DFT results

FeO in Cmc21, on the lattice of CoO | DFT-r2SCAN | total magnetic moment per atom: 0.00 μ_B/atom
KCl2 in C2/m | DFT-PBEsol | εs: 9.0
Ga4Te3SSe2 in Cm, no. 8 | WC | conduction-band effective mass: 0.34 m_0
La4C4SO3 in Cm | DFT-r2SCAN | εs: 17.2
PdCaBaO4 in P2/m, no. 10 | vdW-DF3-opt1 | mean atomic volume: 16.6 Å³/atom
Zr2Hf2SeS4Te3 in Pm, no. 6 | r2SCAN+D3(BJ) | mean atomic volume: 26.3 Å³/atom
BiIn2Pt4Ti4Sb in I-4, no. 82, +1.5% uniaxial strain along [110] | DFT-r2SCAN (remark: doubtful) | mean clamped-ion dielectric constant: 20.30 | static refractive index n(0) averaged over directions: 4.505
Zn4W2Ti5Zr in I4/mmm, no. 139 | PET-OMat-S (machine-learned potential) | mean atomic volume: 16.4 Å³/atom
FeMnNb4Ta4 in Cmmm, no. 65 | DFT-r2SCAN | electronic DOS in a window of about ±0.2 eV centered on the Fermi energy: 0.682 states/eV per atom
Al2Ru in Fddd, no. 70, +1% biaxial strain in the (100) plane, other dimensions held | DFT-HSE06 | computed band gap: 0.53 eV [measured: unstrained Al2Ru (Fddd): band gap 0.3 eV (polycrystal, 95% dense, Arrhenius fit of resistivity above 500 K)]
ScFeB2O6 in R-3 | DFT-r2SCAN (remark: not the ground state; without LO-TO splitting) | highest optical phonon frequency at Γ: 1226 cm^-1
SbInSe2 in R3m, no. 160, on the lattice of AlInSe2 | BEEF-vdW | electronic DOS in a window of about ±0.2 eV centered on the Fermi energy: 0.189 states/eV per atom | avg. Fermi velocity vF: 6.709 10⁵ m/s
BaSrGa2Al2 in P4mm | PET-OMat-S (machine-learned potential) | mean atomic volume: 27.2 Å³/atom
TiTaMo2 in F-43m | HISS+SOC | electronic DOS in a window of about ±0.2 eV centered on the Fermi energy: 0.922 states/eV per atom | avg. Fermi velocity vF: 5.838 10⁵ m/s
MgC2 in P42/mnm, +0.8% biaxial strain in the (110) plane | DFT-r2SCAN (remark: without LO-TO splitting) | highest optical phonon frequency at Γ: 1980 cm^-1
ZnFeRuTa in F-43m, no. 216 | DFT-r2SCAN | crystal density: 12.10 g cm⁻³ | average nearest-neighbor distance: 2.619 Å | unit-cell edge length a: 6.049 Å | Fe-site bond length averaged over the 8 nearest neighbours: 2.619 Å
BiSn2Be2Sb3 in C2, no. 5 | HISS | computed minimum vertical band gap: 0.842 eV
Al4CdRu3 in Pmmm, no. 47 | WC | computed band gap: 0.00 eV
Al3Fe2Ca in P4/mmm, no. 123 | DFT-HSE06 | total magnetic moment per atom: 0.85 μ_B/atom
Cd4ZnS4Se in R3m | M05 | computed band gap: 3.17 eV
NiGa2Se4 in I-42m | DFT-PBEsol | total magnetic moment per atom: 0.00 μ_B/atom
Rh2Zr in P63/mmc, no. 194, on the lattice of NbRh2 | DFT-PBEsol | ρλ figure of merit for c-axis transport: 9.845 10⁻¹⁶ Ω m²
Hg2CdZnSeS2Te in Pm, no. 6 | N12 | isotropic shear modulus μ (Hill approximation): 17.05 GPa | Young's modulus (Voigt–Reuss–Hill average): 45.96 GPa | max. Γ phonon freq. (computed cell): 269.6 cm^-1 | formation energy referenced to the Pm phases of Cd2Hg2SeS2Te and Zn2Hg2SeS2Te: 2.306 meV per atom | Hill-averaged Poisson ratio: 0.348 | longitudinal sound velocity vl (polycrystalline): 3.339 km/s
Al2Ni3AuTi2 in P-4m2, no. 115 | r2SCAN+rVV10 | ΔEf: -0.56 eV atom⁻¹